Within SevenNet-l3i5 (machine-learned potential), monoclinic ordered WGe0.5Si1.5 (space group Pm, monoclinic) (uniaxially strained by -3% along [001]) is found to have a V/N of 13.9 A^3/atom.
Li2OsFeN6 (space group R-3) (at 4 GPa) was studied in DFT-PBE, where its V/N equals 9.3 A^3/atom.
In the lab, unstrained AsCaNaO4 (Pnma) shows a volume of 14.32 Å³/atom (173 K, diffraction). Within DFT-PBE, orthorhombic AsCaNaO4 (space group Pnma, orthorhombic) (under biaxial strain of +3% in the (001) plane) is found to have a V/N of 15.4 A^3/atom.
MoAs (space group I41md) was studied in DFT (LDA), where its V/N equals 15.7 A^3/atom.